Computed values

- triclinic ZrMo2O5 (P1): r²SCAN (remark: the magnetic order is undecided) maximum magnetic moment on an individual atom 1.04 Bohr magnetons, saturation magnetization 0.00 T, unsigned degree of spin polarisation at E_F 0.00 %, energy gain of the FM state over the most stable alternative spin configuration -3 meV per magnetic atom
- paramontroseite VO2 (Pnma): r²SCAN+U maximum magnetic moment on an individual atom 0.88 Bohr magnetons, saturation magnetization 0.36 T, unsigned degree of spin polarisation at E_F 100 %, energy gain of the FM state over the most stable alternative spin configuration 10.5 meV per magnetic atom
- triclinic FeSeCl7 (P1): r²SCAN+U+rVV10 maximum magnetic moment on an individual atom 3.87 Bohr magnetons, saturation magnetization 0.00 T, energy gain of the FM state over the most stable alternative spin configuration -2 meV per magnetic atom
- monoclinic La3MoS6 (P2_1/c): r²SCAN+rVV10 maximum magnetic moment on an individual atom 1.51 Bohr magnetons, saturation magnetization 0.00 T, energy gain of the FM state over the most stable alternative spin configuration -135 meV per magnetic atom
- orthorhombic MnV11N6H2 (Imm2): r²SCAN maximum magnetic moment on an individual atom 2.72 Bohr magnetons, saturation magnetization 0.01 T, unsigned degree of spin polarisation at E_F 5 %
- CrFeAs (P-62m): r²SCAN maximum magnetic moment on an individual atom 3.45 Bohr magnetons, saturation magnetization 0.31 T, unsigned degree of spin polarisation at E_F 60 %, energy gain of the FM state over the most stable alternative spin configuration -109 meV per magnetic atom; vs lab value: ordered moment 1.38 μB (single crystal, for Cr, 2.5 K, single-crystal neutron diffraction)
- orthorhombic Mg8Fe2O11 (C222): r²SCAN maximum magnetic moment on an individual atom 3.74 Bohr magnetons, saturation magnetization 0.00 T, energy gain of the FM state over the most stable alternative spin configuration -345 meV per magnetic atom
- monoclinic Mn2IrAl (Pm): r²SCAN (remark: the magnetic order is undecided) maximum magnetic moment on an individual atom 3.62 Bohr magnetons, saturation magnetization 0.00 T, unsigned degree of spin polarisation at E_F 0.00 %, energy gain of the FM state over the most stable alternative spin configuration -173 meV per magnetic atom